## HfNbS3Te (P3m1), -0.75% uniaxial strain along [1-100]
HSE06 results
calculated bandgap: 0.00 eV

## stannite Cu2ZnSiTe4 (I-42m), +3% biaxial strain in the (110) plane, other dimensions held
evGW0@r²SCAN results
calculated bandgap: 0.56 eV
lab value: unstrained Cu2ZnSiTe4 (stannite, I-42m): band gap = 1.47 eV (300 K, direct)

## ScOs2Ge2 (I4/mmm)
PBEsol results
calculated bandgap: 0.00 eV

## Ba2UMnS6 (Fm-3m), +0.5% uniaxial strain along [110]
HISS results
calculated bandgap: 1.21 eV

## YCu2Sn2 (P4/nmm)
rMS-RPBEl results
calculated bandgap: 0.00 eV

## Ba2MgS2Br2 (I4/mmm), +2.4% biaxial strain in the (001) plane
HSE06 results
calculated bandgap: 3.63 eV

## WMn2Ge (P4/mmm)
PBEsol+DMFT results
calculated bandgap: 0.00 eV

## As2OS2 (C2/m)
rev-vdW-DF2 results
calculated bandgap: 1.28 eV

## Cu2CrSe4 (I-42m), +2% uniaxial strain along [001]
rev-vdW-DF2 results
remark: doubtful: the gap is so narrow that the bands may be crossed or inverted
calculated bandgap: 0.07 eV

## MgCdRh8Zn4Sn2 (I4/mmm)
r²SCAN+D3(BJ)-ATM+SOC results
calculated bandgap: 0.00 eV

## Pt7Cu (Fm-3m), +2% biaxial strain in the (001) plane
rMS-RPBEl results
calculated bandgap: 0.00 eV

## AgTlVF6 (F-43m)
PBEsol results
calculated bandgap: 0.00 eV

## CuAl2-type FeGe2, +2% uniaxial strain along [100]
PBEsol results
calculated bandgap: 0.00 eV
lab value: unstrained FeGe2 (I4/mcm): band gap = 0 eV (metallic, no gap)

## ordered Sn2.5Si1.5Pb (Imm2)
vdW-DF2 results
calculated bandgap: 0.00 eV

## FePdS2 (P-6m2), -2% uniaxial strain along [0001]
HSE06 results
calculated bandgap: 0.00 eV

## Ga5C3N (P63mc)
r²SCANh results
calculated bandgap: 1.24 eV